rVV10 gives ZrSn2S3Se3 in P3m1 an average volume per atom of 25.1 Å^3/atom.

HSE06 predicts that La4O4TeS in Cmmm has an average volume per atom of 21.1 Å^3/atom.

In the lab, unstrained Fe3O4 (Fd-3m) shows a volume of 10.57 Å³/atom (diffraction). HSE06 gives magnetite (Fe3O4) in Fd-3m (-1.5% uniaxial strain along [001]) an average volume per atom of 10.8 Å^3/atom.

PET-OMAD-S (machine-learned potential) predicts that GeSi7 in Cm (-1.6% (001) biaxial strain) has an average volume per atom of 19.9 Å^3/atom.